Al3 Ga1 N4 [R-3m, rhombohedral]
functional: DFT-HSE06
calculated band gap Eg: 4.6 eV
measured: Al0.75Ga0.25N (alloy, wurtzite, P63mc): band gap 5.25 eV (film, 300 K, deep-UV photoluminescence)